When Ca2 Cs1 H5 (I4/mcm, No. 140) is calculated with r2SCAN, the crystallographic density D_x is 2.50 g/cm³, the ΔE vs. competing phases is 40 meV/atom and the cohesive energy per atom is 2.60 eV per atom. We ran r2SCAN+U+rVV10 on Fe3 O6 V1 (Pna21, No. 33) and found that its crystallographic density D_x is 4.93 g/cm³ and its ΔE vs. competing phases is 36 meV/atom. We ran PBE on Ga1 Li2 Mg1 (F-43m, No. 216) and found that its enthalpy of formation is -0.24 eV per atom. When LiRhIrAs (P4/nmm) is calculated with r2SCAN, the crystallographic density D_x is 12.19 g/cm³, the ΔE vs. competing phases is 115 meV/atom and the N(E_F) is 0.37 per eV per atom. When Gd1 H3 Y1 (Fd-3m, No. 227) is calculated with r2SCAN, the crystallographic density D_x is 5.77 g/cm³, the ΔE vs. competing phases is 33 meV/atom, the cohesive energy per atom is 3.70 eV per atom and the N(E_F) is 0.30 per eV per atom. When Cs3NiO2(O2)2 (P-1) is calculated with r2SCAN+U, the crystallographic density D_x is 4.06 g/cm³ and the ΔE vs. competing phases is 23 meV/atom. We ran r2SCAN+D4 on B4 Cl4 S6 (P1, No. 1) and found that its enthalpy of formation is -0.68 eV per atom. We ran r2SCAN+U on MgFe2F7 (P1) and found that its mean atomic volume is 11.7 A^3/atom. We ran r2SCAN on Ba3 N2 O6 Zr3 (P4/mmm, No. 123) and found that its mean atomic volume is 16.1 A^3/atom. When ordered UAs0.5P0.5 (R-3m, No. 166) is calculated with r2SCAN+rVV10, the theoretical VBM–CBM gap is 0.00 eV. We ran r2SCAN+U on Ca5Fe3O8 (F222) (remark: the magnetic order is undecided) and found that its energy of the lowest non-ferromagnetic order relative to the ferromagnetic state is -6.9 meV per magnetic atom. We ran r2SCAN on Al2 Nb1 Ti1 (P4/mmm, No. 123) and found that its magnetization M is 0.00 μB per atom. When MnGeF8 (Imm2) (element: Li) is calculated with r2SCAN, the average Li binding energy at interstitial sites is 5.39 eV per atom, the average lithium insertion voltage is 5.39 V, the volumetric strain ΔV/V_0 due to filling with Li is 14.1 %, the inserted Li per f.u. is 1 and the ΔE vs. competing phases (Li-filled host) is 39 meV/atom. When Nb1 O3 W2 (P4/mmm, No. 123) is calculated with r2SCAN, the enthalpy of formation is -1.49 eV per atom. When ZnCo4O5 (I-4m2) is calculated with HSE06, the theoretical VBM–CBM gap is 2.17 eV. We ran r2SCAN on Ag1 F6 Sc1 Tl2 (P-4m2, No. 115) and found that its crystallographic density D_x is 6.21 g/cm³ and its ΔE vs. competing phases is 27 meV/atom. We ran PBE on α-YAl3 and found that its incompressibility is 71 GPa. When Bi1 Li2 Na1 (Fm-3m, No. 225) is calculated with r2SCAN, the crystallographic density D_x is 4.85 g/cm³, the ΔE vs. competing phases is -9 meV/atom and the cohesive energy per atom is 2.23 eV per atom. We ran r2SCAN on Au1 Ba1 Cd1 (P63/mmc, No. 194) and found that its incompressibility is 39 GPa. When Zn2AuGaO4 (R3m) is calculated with r2SCAN, the crystallographic density D_x is 8.00 g/cm³, the ΔE vs. competing phases is 53 meV/atom and the cohesive energy per atom is 4.03 eV per atom. When Cu1 I3 O9 (R-3, No. 148) is calculated with r2SCAN+rVV10 (remark: the magnetic order is undecided), the magnetization M is 0.15 μB per atom. We ran r2SCAN on KO3 (Imm2) and found that its theoretical min. direct gap is 1.79 eV. We ran r2SCAN on H4 V2 Zr1 (I41/a, No. 88) and found that its magnetization M is 0.00 μB per atom. We ran r2SCAN+U on Cl5 H1 Mn2 Rb2 (P4/mmm, No. 123) and found that its mean atomic volume is 23.8 A^3/atom. We ran HSE06 on H5 Pt1 Sr2 (Cmmm, No. 65) and found that its theoretical min. direct gap is 2.09 eV. We ran r2SCAN on Co2 Cu1 O4 (I41/amd, No. 141) and found that its enthalpy of formation is -1.19 eV per atom. We ran r2SCAN on Ga1 Ir1 Np1 Pt1 Si1 (P4/nmm, No. 129) and found that its magnetization M is 0.00 μB per atom. We ran r2SCAN on CsCl-type TlI and found that its magnetization M is 0.00 μB per atom. When Cl2 O2 U1 (C2/m, No. 12) is calculated with r2SCAN+U, the enthalpy of formation is -2.50 eV per atom. Experimentally, Cl2 O2 U1 (Pnma) has a formation enthalpy of -1243.9 kJ/mol (298.15 K). We ran r2SCAN on In1 Ir1 Li2 (F-43m, No. 216) and found that its mean atomic volume is 15.3 A^3/atom. Experiment gives In1 Ir1 Li2 (Fm-3m) a volume of 17.01 Å³/atom (diffraction). When Hg1 O4 S1 (Cmcm, No. 63) is calculated with r2SCANh, the enthalpy of formation is -1.13 eV per atom. When Hg1 O4 S1 (orthorhombic, Pmn21) is measured, the formation enthalpy is -704.2 kJ/mol (298 K). We ran PBE on Nd1 Pt1 Sb1 (P63mc, No. 186) (remark: 4f moments left out) and found that its magnetization M is 0.00 μB per atom.